DFT results

[HSE06] Y4Te3SeS3 (C2): computed band gap = 2.17 eV
[SG4] indium gallium sulfide (InGaS3) (Cmc2_1), under uniaxial strain of -3% in the [100] direction, other dimensions fixed: computed band gap = 1.89 eV; vs measured: unstrained InGaS3 (P61): band gap = 2.73 eV (imaging spectroscopic ellipsometry)
[GW (G0W0 from HSE06)] aluminum indium sulfide (Al3InS6) (R3): computed band gap = 3.52 eV
[r2SCAN] chalcopyrite ZnSnP2, under uniaxial strain of +1.6% in the [001] direction, other dimensions fixed: computed band gap = 1.13 eV; vs measured: unstrained ZnSnP2 (chalcopyrite, I-42d): band gap = 1.45 eV
[PBEsol] ScRhPd2 (P4/mmm): computed band gap = 0.00 eV
[HSE06+D3] monoclinic NO2, at a pressure of 4 GPa: computed band gap = 4.12 eV
[PBEsol0] tetragonal SrTiO3, uniaxial strain ε = -1% along [100]: computed band gap = 4.08 eV; vs measured: unstrained SrTiO3 (perovskite, I4/mcm): band gap = 3.22 eV (single crystal, 8 K, photoluminescence)
[HISS] GeSi5C6 (P31m), keeping the SnSi5C6 lattice: computed band gap = 3.78 eV
[HSE06] Cd8S3SeTe4 (P3m1): computed band gap = 0.93 eV
[GW (G0W0 from r²SCAN)] La2OTeS (Ima2): computed band gap = 1.65 eV
[LMBJ] cadmium tin oxide (CdSnO3) (R3c): computed band gap = 2.89 eV; vs measured: CdSnO3 (Pnma): band gap = 3.0 eV (powder)
[HSE06] Mn2SnSe4 (P2/m): computed band gap = 0.79 eV